DFT results

Calculations on tin monosulfide (#131) with r²SCAN yield a DOS within ~0.2 eV of E$_{F}$ of 0.502 states/eV per atom and an average Fermi velocity of 4.767 10⁵ m/s. Measurements on Mg2 Sb2 Sr1 (P-3m1) find a volume of 29.96 Å³/atom (diffraction). With PET-OMAD-S (machine-learned potential), we obtain for Mg2 Sb2 Sr1 (#12) a V/N of 29.5 Å^3/atom.